[WC] (11-20)-oriented InGaAlP3 surface [P3m1, trigonal], t_film = 4.0 Å: calculated band gap = 2.01 eV
[rVV10] (010)-oriented IrPd2NiGe2 surface [P2_1/m, monoclinic], t_film = 7.5 Å: calculated band gap = 0.00 eV
[HSE06@PBE] KNaH2, (110) film, about 10 Å thick ({100} on the underlying cubic axes), with Ag for the outermost K: calculated band gap = 2.19 eV
[GGA-PBE] (110)-oriented WCrN2 surface [I4mm, tetragonal], t_film = 7.8 Å (remark: doubtful): calculated band gap = 0.00 eV
[r²SCAN] Ba2HfPbO6 [P4/mmm, tetragonal]: calculated band gap = 0.88 eV
[GGA-PBEsol] ordered Ge0.5Si0.5O2 [Pmn2_1, orthorhombic]: calculated band gap = 2.75 eV
[vdW-DF-cx] NaI [Fm-3m]: calculated band gap = 3.75 eV [experimental value: band gap 5.86 eV]
[DFT-LDA] (010)-oriented HfO2 surface [P2_12_12, orthorhombic], t_film = 5.1 Å: calculated band gap = 3.03 eV [experimental value: bulk HfO2 (monoclinic, P21/c): band gap 6.0 eV (approximate)]
[GGA-PBE] (11-20)-oriented LiScS2 surface [R-3m, rhombohedral], t_film = 5.5 Å: calculated band gap = 1.04 eV
[PBE0] BaPbHfZrO6 [Pmmm]: calculated band gap = 5.37 eV
[r2SCANh] ordered Cd0.2Mg0.6Hg0.2S0.8Te0.1Se0.1 [Pm, monoclinic]: calculated band gap = 1.53 eV
[GGA-PBEsol] (100)-oriented ordered Hf0.5Ti0.5O2 surface [Pmn2_1, orthorhombic], t_film = 5.8 Å: calculated band gap = 4.24 eV [experimental value: Hf0.5Ti0.5O2 (orthorhombic, Pbcn): optical gap 3.42 eV (nanostructure, nanocrystalline sputtered film, allowed indirect transition, optical transmission)]
[PBE0@PBE] (11-20)-oriented ordered Cd0.5Hg0.5BeS2 surface [P3m1, trigonal], t_film = 5.6 Å: calculated band gap = 3.76 eV
[r²SCAN] AlCu, (11-20)-cut slab, roughly 8 Å in thickness, a {110} face of the cubic parent, outermost copper substituted with platinum: calculated band gap = 0.00 eV
[GGA-PBE] ordered In0.25Al0.75As0.5Sb0.5 [Pmm2, orthorhombic]: calculated band gap = 0.40 eV
[HSE06@PBE] CdMg3S2Se2 [Cmm2]: calculated band gap = 3.13 eV
[r²SCAN] Ti4Ni4Ge2PtSi [Pm, monoclinic]: calculated band gap = 0.00 eV
[PBE0@PBE] SnGeO4 [P-421m]: calculated band gap = 3.12 eV
[GGA-PBEsol] (11-20)-oriented AlB2-type LuB2 surface [P6/mmm, hexagonal], t_film = 8.0 Å: calculated band gap = 0.00 eV
[GGA-PBEsol] PtIr [R-3m], (11-20) surface, 5.5 Å film: calculated band gap = 0.00 eV
[GGA-PBE] CaMgF4 [Cmmm, orthorhombic]: calculated band gap = 6.68 eV
[WC] (10-10)-oriented AgNiSn2 surface [P-3m1, trigonal], t_film = 7.2 Å: calculated band gap = 0.00 eV
[PBE0@PBE] (100)-oriented KLiZnS2 surface [I-4m2, tetragonal], t_film = 5.9 Å: calculated band gap = 3.06 eV
[optB88-vdW] Ta2NbC3 [P-3m1, trigonal]: calculated band gap = 0.00 eV
[PBE0@PBE] ordered Ta1.5Nb0.5O5 [Cm, monoclinic]: calculated band gap = 4.47 eV
[GGA-PBE] Si7Ge3CSn3 [Cm, monoclinic]: calculated band gap = 0.00 eV
[DFT-LDA] 3R-MoTe2, free-standing 2D crystal, 2-layer stack: calculated band gap = 1.00 eV [experimental value: MoTe2 (P63/mmc): optical gap 1.1 eV (nanostructure, 1 layer, absorption spectrum)]
[GGA-PBEsol] Ca2Ni5Zn5 [P-3m1, trigonal]: calculated band gap = 0.00 eV
[HSE06@PBE] (11-20)-oriented KBrF6 surface [R-3, rhombohedral], t_film = 11.3 Å: calculated band gap = 5.04 eV
[LDA (VWN)] berndtite (SnS2) [P-3m1, trigonal], free-standing 2D crystal, number of layers: 1: calculated band gap = 1.40 eV [experimental value: SnS2 (P-3m1): band gap 2.27 eV (monolayer)]
[HSE] InN [F-43m], (110) surface, 5.3 Å film: calculated band gap = 1.40 eV [experimental value: bulk InN (zincblende, F-43m): band gap 0.61 eV (direct)]
[PBE+D3] (110)-oriented Li2AuSn surface [F-43m, cubic], t_film = 6.8 Å: calculated band gap = 0.00 eV